Simulation summary

Zn4S3Te (Cm), at 2 GPa by MACE-MPA-0 (machine-learned potential) -> volume 21.7 Å³ per atom
CrZrCN (No. 123) by DFT (PBEsol) -> net moment 0.53 μB per atom
ZrCuPb (P63/mmc), on the lattice of GdCuPb by DFT (PBE) -> computed band gap 0.00 eV
bcc tantalum by DFT (PBEsol) (remark: doubtful) -> Young's modulus (Hill average) 194.1 GPa, transverse speed of sound in a polycrystal 2.064 km/s, elastic Debye temperature 264.7 K [observed: Young's modulus = 185 GPa (annealed), transverse speed of sound = 2.03 km/s, Debye temperature = 247 K (bcc, 0 K)]
Hg4S2SeTe (No. 156), P3m1 ordered phase, 20% dissimilar pairs by Stillinger-Weber (force field) -> volume 27.7 Å³ per atom
η-AuSn4 (No. 68), biaxial ε∥ = -0.8%, (010) plane by DFT (PBE) -> longest distance from Sn to its first shell of neighbours 3.085 Å, strain normal to the (010) plane 0.805 %
HfPtS2Se2, nanosheet, both in-plane lattice constants changed by +3.2% by DFT (r2SCAN) (remark: doubtful) -> electron affinity 5.28 eV
cubic perovskite potassium magnesium fluoride (No. 221) by DFT (PBE) -> lowest optical phonon at the zone centre (negative if imaginary) 143.9 cm⁻¹, mean electronic relative permittivity 2.050, long-wavelength refractive index (mean over directions) 1.432, birefringence (extraordinary less ordinary index) 0.000 [observed: electronic permittivity = 1.85 (single crystal, infrared reflectivity at room temperature), refractive index = 1.404 (at 632.8 nm)]
delafossite CuRhO2, biaxial ε∥ = +2.4%, (0001) plane by DFT (PBE) -> lowest optical phonon at the zone centre (negative if imaginary) 133.2 cm⁻¹
ordered Ge1.5Si1.5N4 (No. 5) by AM05 (remark: doubtful) -> hole mass (harmonic mean over directions) 1.367 m_e
LuSi2TaO8 (I-4m2), on the lattice of LaSi2TaO8 by PBE0@PBE -> computed smallest direct gap 6.090 eV
TiRhCoAl (No. 47) by DFT (LDA) -> net moment 0.00 μB per atom
CrB-type nickel monoboride, under uniaxial strain of +1.5% in the [001] direction, other dimensions fixed by WC -> density of states within about 0.2 eV of the Fermi level 0.289 states/eV per atom, mean Fermi velocity 4.762 10⁵ m/s
YScGa4N6 (Cm), +1.6% biaxial strain in the (100) plane by PET-OMAD-S (machine-learned potential) -> volume 12.9 Å³ per atom
LaH2F (No. 191), +2% uniaxial deformation along [11-20] by HSE06@PBE -> computed band gap 3.09 eV
Ba3ZrHf2O9 (No. 123), biaxial ε∥ = +1%, (001) plane by HSE06@PBE -> computed smallest direct gap 5.341 eV